Simulation summary

ordered Cd<sub>0.2</sub>Zn<sub>0.8</sub>S (space group I-4), start: r²SCAN; GW (G0W0 from r2SCAN); calculated VBM–CBM gap: 3.33 eV; vs experiment: Cd0.2Zn0.8S (alloy, F-43m): band gap 3.25 eV (film, 190 nm, optical absorption)
Li5Mn6O12 (space group P1), neutral O vacancy; r2SCAN+U; total magnetic moment change ΔM upon vacancy formation: 0.00 μB
Ca3CrN4 (space group Pmn21); HSE06; N<sub>v</sub>*K* (electrons, HSE06): 2.6; HSE06 electron effective mass along the lightest direction: 1.73 m0; HSE06 electron effective mass along the heaviest direction: 8.74 m0; smallest HSE06-calculated vertical energy difference between the electron band and the next band near the CB edge: 0.02 eV; assured HSE06 conduction-band complexity factor: 2.6; assured electron density-of-states effective mass (HSE06): 4.04 m0
NaCu<sub>7</sub>In<sub>8</sub>Te<sub>16</sub> (space group I-4); HSEsol; V/N: 30.2 Å³/atom
ZnAl<sub>2</sub>Te<sub>4</sub> (space group I-42m); r2SCAN+rVV10; formation energy from the elements: -0.54 eV atom⁻¹
CaLa<sub>2</sub>S<sub>2</sub>F<sub>4</sub> (space group I4/mmm); r2SCAN, for its lowest face; surface energy γ: 0.53 J m-2; ionization potential of the surface: 6.64 eV
YZr<sub>4</sub>N<sub>4</sub> (space group C2/m), (31-2) face; r2SCAN+rVV10; surface energy σ: 1.73 J m-2
ZrNi4In (space group F-43m); r2SCAN; lowest E<sub>f</sub> (antisite pair): 1.10 eV
Cu2Al2Se3S (space group C2), Cd on Al's site; the study of a defect (r2SCAN, against HSE06's band edges); defect formation energy E<sub>f</sub> (E<sub>F</sub> at midgap, most favorable chemical potentials): 0.17 eV
LiSc<sub>16</sub>Co<sub>24</sub>Ir<sub>7</sub> (space group C2/m); r2SCAN; net spin moment: 0.00 μB per atom
HfWSi (space group Pnma), (001) face; r2SCAN; E<sub>vac</sub> − E<sub>F</sub>: 4.35 eV
AgCdGaTe<sub>3</sub> (space group I-42d), (105) face; r2SCAN (remark: perhaps lowered by a distortion); surface energy σ: 0.30 J m-2
Li4Sr3Si2N6 (space group C2/m); HSE06; calculated VBM–CBM gap: 3.22 eV
V<sub>2</sub>Ru<sub>3</sub>Si (space group Cmmm), (021) face; r2SCAN; surface energy σ: 2.49 J m-2
CsGaP (space group P2<sub>1</sub>/c); r2SCAN+rVV10; crystallographic density D<sub>x</sub>: 4.48 g/cm^3; ΔE vs. competing phases: 94 meV/atom; cohesive energy per atom: 2.90 eV atom⁻¹
HfTa<sub>2</sub>N (space group P4/nmm); r2SCAN; calculated VBM–CBM gap: 0.00 eV
KSi<sub>2</sub>P<sub>3</sub> (space group C2/c), cobalt incorporated on the silicon sublattice; r2SCAN, against HSE06's band edges; position of the defect's donor level below E<sub>CBM</sub>: 1.19 eV; defect acceptor level above the valence band edge: 0.83 eV; energy separation between the deepest defect level and the nearest band edge: 0.83 eV
Y<sub>3</sub>Mg<sub>2</sub>Pd<sub>3</sub> (space group P6<sub>3</sub>/mcm), (0001) face; r2SCAN; E<sub>vac</sub> − E<sub>F</sub>: 3.41 eV
Ba<sub>4</sub>Ag<sub>4</sub>Ge<sub>2</sub>Te<sub>9</sub> (space group Pbam); r2SCAN; V/N: 32.9 Å³/atom
Ti<sub>5</sub>VIr<sub>6</sub> (space group Immm), (121) face; r2SCAN; E<sub>vac</sub> − E<sub>F</sub>: 4.10 eV
Zn<sub>3</sub>(AsO<sub>4</sub>)<sub>2</sub> (space group P2<sub>1</sub>/c); a fit to the RPA's screening (on r2SCAN's bands); inverse screening length: 1.37 Å⁻¹
K<sub>4</sub>SnO<sub>4</sub> (space group P-1); r2SCAN; calculated VBM–CBM gap: 2.98 eV
Sc<sub>7</sub>In<sub>8</sub>TiSe<sub>16</sub> (space group C2/m); HSEsol; crystallographic density D<sub>x</sub>: 5.40 g/cm^3; ΔE vs. competing phases: 53 meV/atom
TlCu<sub>4</sub>Te<sub>3</sub> (space group P4/mmm), (101) face; r2SCAN; E<sub>vac</sub> − E<sub>F</sub>: 4.48 eV